Simulation summary

At the PBEsol level, Na₃Ag₃O₂I₂ (space group P-4m2) (-2% biaxial strain in the (001) plane) shows a lattice parameter a of 4.543 Å, a lattice parameter c of 9.195 Å, a density of 5.936 g/cc, a mean nearest-neighbour (NN) spacing of 2.451 Å, a minimum first-shell coordination distance d_min of Ag of 2.248 Å and a longest center-to-vertex distance in the Ag coordination polyhedron of 2.275 Å.
According to PBE, ordered In₀.₅Al₀.₅N (space group P3m1) (at 6 GPa) has a lattice parameter a of 3.292 Å, a lattice parameter c of 5.445 Å, a density of 5.518 g/cc and a mean nearest-neighbour (NN) spacing of 1.945 Å.
At the PBE level, InAlPSb (space group R3m) (+4.5% biaxial strain in the (0001) plane) shows a lattice parameter a of 4.451 Å, a lattice parameter c of 20.82 Å, a density of 4.108 g/cc, a mean nearest-neighbour (NN) spacing of 2.620 Å, a minimum first-shell coordination distance d_min of P of 2.584 Å and a longest center-to-vertex distance in the P coordination polyhedron of 2.636 Å.
According to PBE+D3(BJ), ordered In₀.₂₅Ga₀.₇₅S (space group P3m1) has a lattice parameter a of 3.652 Å, a lattice parameter c of 15.62 Å, a density of 4.163 g/cc and a mean nearest-neighbour (NN) spacing of 2.391 Å.
At the PBE level, NaLaZr₂O₆ (space group I-42m) (+1% biaxial strain in the (001) plane) shows a lattice parameter a of 5.783 Å, a lattice parameter c of 8.319 Å, a density of 5.256 g/cc, a mean nearest-neighbour (NN) spacing of 2.194 Å, a minimum first-shell coordination distance d_min of Na of 2.688 Å and a longest center-to-vertex distance in the Na coordination polyhedron of 2.892 Å.
At the rVV10 level, W₃ReSe₈ (space group P-6m2) (at 4.5 GPa) shows a lattice parameter a of 3.297 Å, a lattice parameter c of 25.19 Å, a density of 9.588 g/cc and a mean nearest-neighbour (NN) spacing of 2.554 Å.
At the rev-vdW-DF2 level, ordered HfS₀.₂₅Se₁.₇₅ (space group P3m1) (-1% biaxial strain in the (0001) plane) shows a lattice parameter a of 3.695 Å, a lattice parameter c of 24.74 Å, a density of 7.373 g/cc, a mean nearest-neighbour (NN) spacing of 2.649 Å, a minimum first-shell coordination distance d_min of S of 2.550 Å and a longest center-to-vertex distance in the S coordination polyhedron of 2.550 Å.
According to PBEsol, ordered PbS₀.₅Te₀.₅ (space group C2/m) has a lattice parameter a of 7.517 Å, a cell length b of 13.22 Å, a lattice parameter c of 7.544 Å, a density of 8.097 g/cc, a mean nearest-neighbour (NN) spacing of 2.980 Å and an angle between the a and c axes of the conventional cell of 109.6 degrees.
According to PBE+U, SrMnV₃O₁₀ (space group P-1) has a lattice parameter a of 6.218 Å, a cell length b of 7.460 Å and a lattice parameter c of 9.070 Å.
At the r2SCAN level, InGaSeTe (space group Ima2) shows a lattice parameter a of 6.944 Å, a cell length b of 7.995 Å, a lattice parameter c of 8.387 Å, a density of 5.579 g/cc, a mean nearest-neighbour (NN) spacing of 2.828 Å and a minimum first-shell coordination distance d_min of Te of 2.833 Å.
According to PBE, Fe₂₂InC₆ (space group Fm-3m) has a lattice parameter a of 10.55 Å.
At the PBE level, TiTaNb₂N₄ (space group P2/m) (at 2.5 GPa) shows a lattice parameter a of 5.331 Å, a cell length b of 3.084 Å, a lattice parameter c of 5.372 Å, a density of 9.372 g/cc, a mean nearest-neighbour (NN) spacing of 2.159 Å and a mean distance between the titanium site and the 6 closest atoms of 2.136 Å.
According to r2SCAN, HfZrH4 (space group R-3m) has a lattice parameter a of 3.292 Å, a lattice parameter c of 17.14 Å, a density of 8.480 g/cc and a mean nearest-neighbour (NN) spacing of 2.045 Å.
At the PBE+D3(BJ) level, MoSSe (space group P3m1) (-3% biaxial strain in the (0001) plane) shows a lattice parameter a of 3.113 Å, a lattice parameter c of 25.07 Å, a density of 6.532 g/cc, a mean nearest-neighbour (NN) spacing of 2.435 Å, a minimum first-shell coordination distance d_min of Se of 2.499 Å and a longest center-to-vertex distance in the Se coordination polyhedron of 2.506 Å. Experimentally, MoSSe (P3m1) has a = 3.25 Å (film, 1 layer, 13 K, STM height profile).
According to r2SCAN, MoTa2NbC4 (space group Pmm2) (at 5 GPa) has a lattice parameter a of 2.996 Å, a cell length b of 5.695 Å, a lattice parameter c of 5.193 Å, a density of 11.22 g/cc, a mean nearest-neighbour (NN) spacing of 2.214 Å and a mean distance between the tantalum site and the 6 closest atoms of 2.248 Å.
At the PBEsol level, a sheet of Sb2Se3 shows a lattice parameter a of 3.971 Å, a cell length b of 9.944 Å, a mean nearest-neighbour (NN) spacing of 2.692 Å, an out-of-plane distance between the outermost atoms of 6.027 Å, a minimum first-shell coordination distance d_min of Sb of 2.617 Å and a longest center-to-vertex distance in the Sb coordination polyhedron of 2.986 Å.